Formula & Symmetry & Case & Functional & Remark & Result & lab value \\
\hline
gamma′-Ni3Al & Pm-3m & +1.6% uniaxial strain along [111] & PBEsol & - & density of electronic states g(E) within roughly 0.2 eV on either side of the Fermi level 0.903 states/eV per atom; average Fermi velocity 2.363 10⁵ m/s; spin polarisation near the Fermi level -38.46 %; largest local magnetic moment (spin contribution) 0.255 Bohr magnetons; total energy per atom referenced to zero strain 2.995 meV/atom; stress along the uniaxial loading direction (positive for tension) 5.436 GPa & unstrained Ni3Al (cubic Cu3Au type (L1_2), Pm-3m): ordered moment = 0.075 μB (for Ni, magnetisation) \\
cubic perovskite NbBaO$_3$ & Pm$\bar{3}$m & +1% biaxial strain in the (111) plane, other dimensions held & PBEsol & - & density of electronic states g(E) within roughly 0.2 eV on either side of the Fermi level 0.253 states/eV per atom; total energy per atom referenced to zero strain 3.316 meV/atom; direction-averaged in-plane stress σ$_{ip}$ (positive for tension) 4.062 GPa & - \\
InCuSc$_2$O$_5$ & P3m1 & at 9 GPa & MS1 & - & volume 11.4 Å³/atom & - \\
CrAgLiO$_4$ & I$\bar{4}$ & +1.2% uniaxial strain along [001] & HSE06 & - & calculated direct gap E$_g$,dir 3.309 eV; median photon energy of the optical transitions 7.593 eV; total energy per atom referenced to zero strain 0.161 meV/atom; stress along the uniaxial loading direction (positive for tension) 0.300 GPa & - \\
Ga$_5$NiU & P4/mmm & - & r2SCAN & not the ground state; doubtful; without LO-TO splitting & highest optical phonon frequency at Γ 232 cm-1 & - \\
Ga$_2$ZnTa & P4/mmm & - & WC & doubtful & average Fermi velocity 6.101 10⁵ m/s & - \\
PtMo$_5$Nb$_6$ & Immm & - & PBEsol & - & volume 16.2 Å³/atom & - \\
Zn$_3$PbSe$_4$ & R3m & - & PBEsol & - & m$_h$* (harmonic average over directions) 0.486 mₑ & - \\
CrBiS2 & R-3m & - & PBEsol & - & magnetic moment per atom 0.00 μB per atom & - \\
ordered SrNiGe$_{0.5}$Si$_{0.5}$ & P4mm & - & PBEsol & - & volume 22.8 Å³/atom & - \\
Au$_4$Ti & I4/m & -2% biaxial strain in the (001) plane & HSEsol & - & total energy per atom referenced to zero strain 5.178 meV/atom; direction-averaged in-plane stress σ$_{ip}$ (positive for tension) -2.673 GPa & - \\
NiCoFe$_5$Mn & Immm & +3% biaxial strain in the (001) plane & r2SCAN & - & calculated electronic band gap 0.00 eV & - \\
Ga$_2$NbO$_4$ & Imma & - & PBEsol+DMFT & - & largest paramagnetic-state d-shell local moment at long times 1.181 Bohr magnetons; largest instantaneous d-electron local moment 1.818 Bohr magnetons; ratio of the quasiparticle effective mass to the band mass 3.516 & - \\
CdRbCO$_3$F & P$\bar{6}$m2 & - & PBEsol & - & m$_e$* 0.39 mₑ & - \\
PbHgMg$_4$Se$_4$Te$_2$ & Cm & +1.5% biaxial strain in the (010) plane & HSE06 & - & calculated direct gap E$_g$,dir 1.987 eV; total energy per atom referenced to zero strain 1.734 meV/atom; direction-averaged in-plane stress σ$_{ip}$ (positive for tension) 0.719 GPa & - \\
Rh3VAs4 & Pm & - & PBEsol & - & enthalpy of formation -0.50 eV/atom & - \\